1. Ca1 S4 Sc2 (space group Pnma, #62): r²SCAN volume 20.8 Å³ per atom; vs experiment: volume 20.63 Å³/atom (diffraction)
2. Ti4C3N (space group R-3m): r²SCAN+rVV10 volume 9.9 Å³ per atom
3. Ag3 Cd1 (space group I4/mmm, #139): r²SCAN volume 17.9 Å³ per atom
4. Mg2 O9 V3 (space group Cc, #9): r²SCAN+U volume 12.1 Å³ per atom
5. Se1 Te1 Ti1 (space group P3m1, #156): r²SCAN+rVV10 volume 24.9 Å³ per atom
6. Ga7Ru(BF4)8 (space group P1): r²SCAN0 volume 14.8 Å³ per atom
7. Cu9Al27As17NSe18 (space group Pmm2): r²SCANh volume 21.7 Å³ per atom
8. CuCd8Sb15 (space group P1): r²SCAN+rVV10 volume 30.7 Å³ per atom
9. CuCdGaS3 (space group Cm): r²SCAN+rVV10 volume 20.4 Å³ per atom
10. Ba1 Cu2 Ga2 (space group C2/m, #12): r²SCAN volume 22.4 Å³ per atom
11. Fe1 Ta24 W7 (space group Fm-3m, #225): r²SCAN volume 17.2 Å³ per atom
12. Ba1 Ca2 O5 Ru1 (space group Immm, #71): r²SCAN volume 13.9 Å³ per atom
13. La15 Ni8 O32 (space group Cm, #8): r²SCAN+U volume 13.5 Å³ per atom
14. Pt8 Re2 Rh1 (space group C2/m, #12): r²SCAN volume 15.0 Å³ per atom
15. CdAu2GeTe2Se2 (space group C2): r²SCAN+rVV10 volume 27.7 Å³ per atom
16. Pd9 Si2 (space group Pnma, #62): GGA-PBEsol volume 14.2 Å³ per atom